barium strontium titanium oxide (Ba2SrTi3O9) in P4mm, ε_biax = -2.4% in the (001) plane
functional: revPBE
effective mass of electrons: 0.70 m0

potassium silver bromide (KAgBr2) in P-3m1, ε_biax = -0.75% in the (0001) plane
functional: PBEsol
total (electronic + ionic) dielectric constant: 8

scandium gallium nitride (ScGa2N3) in Cm
functional: PBEsol
average distance from the Sc site to its 4 nearest neighbors: 2.057 Å

Fe2BSb in P21, ε_biax = +2.25% in the (001) plane
functional: PBE
unit-cell edge length a: 4.169 Å
length of lattice vector b: 5.137 Å
length of lattice vector c: 5.341 Å
crystal density: 7.115 g/cm^3
mean nearest-neighbour distance: 2.169 Å
distance from iron to the closest atom in its first coordination shell: 1.974 Å

β-silicon nitride, uniaxial strain ∥ [0001]: -0.5%
functional: PBE
remark: without LO-TO splitting
maximum zone-center phonon frequency (no LO-TO splitting): 1032 cm-1
measured: unstrained Si3N4 (P63/m): highest zone-centre phonon 1047 cm⁻¹ (Raman)

hafnium zirconium oxide (HfZr2O6) in C2, uniaxial strain ∥ [100]: +2.4%
functional: GLLB-SC
remark: doubtful
hole effective mass (harmonic mean over directions): 3.000 m0

hafnium niobium titanium carbide (Hf2Nb2TiC5) in I4mm
functional: PET-OMat-S (machine-learned potential)
C44: 157.1 GPa
νH: 0.215
polycrystalline longitudinal elastic wave velocity vl: 7.264 km/s
isotropic aggregate VS: 4.376 km/s
elastic-constant Debye temperature TD: 635.8 K

barium zirconium titanium oxide (Ba3ZrTi2O9) in Amm2, (001) biaxial strain, ε∥ = +2%, ε⊥ = 0
functional: PBEsol
remark: doubtful
hole effective mass (harmonic mean over directions): 1.425 m0

calcium lead titanium oxide (CaPbTi2O6) in P4/mmm
functional: LDA
heat of formation: -3.1 eV atom⁻¹

Cd4S2SeTe in P3m1
functional: r2SCAN
lowest ω_opt(Γ) (< 0 if imaginary): 24.60 cm-1

C15 Au2Na, external pressure of 2.5 GPa
functional: PBEsol
average volume per atom: 20 Å³/atom
measured: Au2Na (Fd-3m) at ambient pressure: volume 20.16 Å³/atom (diffraction)

lithium tellurite (Li2TeO3) in Cc, (100) biaxial strain, ε∥ = +1%, ε⊥ = 0
functional: PBE0@PBE
theoretical direct gap Eg,dir: 4.953 eV

montroydite (mercuric oxide), shear strain of +0.75% between the [001] and [100] directions
functional: HSE06@PBE
theoretical direct gap Eg,dir: 2.700 eV

lanthanum manganese germanide (LaMn2Ge2) in I4/mmm, opposite spins on successive (001) layers
functional: PBEsol
DOS within ~0.4 eV of EF: 0.653 states/eV per atom
maximum local spin moment: 2.016 Bohr magnetons
energy relative to the FM-initialized state: -11.41 meV per Mn atom
measured: LaMn2Ge2 (ThCr2Si2-type tetragonal, I4/mmm): ordered moment 3.13 μB (for Mn, 28 K, powder neutron diffraction)

CaMn2SbBi in P3m1, -0.8% uniaxial strain along [11-20]
functional: LDA
magnetization M: 0.0 μB/atom

RbCsGe2Br6 in P4/mmm
functional: PBE
average volume per atom: 35 Å³/atom

magnesium zinc oxide (MgZn4O5) in R3m, ε_biax = +3% in the (0001) plane
functional: PBE
average volume per atom: 13 Å³/atom

Ba2BiTaO6 in R-3
functional: PBEsol
crystal density: 8.134 g/cm^3
mean nearest-neighbour distance: 2.164 Å
unit-cell edge length a: 6.072 Å
length of lattice vector c: 14.59 Å
shortest distance between bismuth and a neighbouring atom: 2.337 Å

lead cadmium selenide (PbCd3Se4) in R3m
functional: PBE
effective mass of electrons: 0.22 m0

YHfZr3AlN2 in P3m1
functional: PBEsol
unit-cell edge length a: 3.238 Å
length of lattice vector c: 15.34 Å
crystal density: 7.105 g/cm^3
mean nearest-neighbour distance: 2.456 Å
distance from nitrogen to the closest atom in its first coordination shell: 2.215 Å
distance from N to its farthest first-shell neighbor: 2.277 Å

zinc-blende GaAs in F-43m, +1.5% biaxial strain in the (110) plane
functional: PBE
remark: without LO-TO splitting
maximum zone-center phonon frequency (no LO-TO splitting): 247 cm-1
measured: unstrained GaAs (F-43m): highest zone-centre phonon 268.2 cm⁻¹ (far-infrared ellipsometry)

ReNbS2Se2 in R3m, (0001) biaxial strain, ε∥ = +3%, ε⊥ = 0
functional: revTPSS
remark: doubtful: the average over energy may be far from the value at the Fermi level itself, and can even change the other way
DOS within ~0.2 eV of EF: 0.651 states/eV per atom

yttrium aluminum oxide (YAl3O6) in R3
functional: LDA
lowest ω_opt(Γ) (< 0 if imaginary): 166.2 cm-1
one-third of the trace of the high-frequency dielectric tensor: 3.725

K2OsCl3Br3 in Fmm2
functional: PBEsol
DOS within ~0.2 eV of EF: 0.527 states/eV per atom
spin polarization around the Fermi energy: -97.41 %
maximum local spin moment: 1.297 Bohr magnetons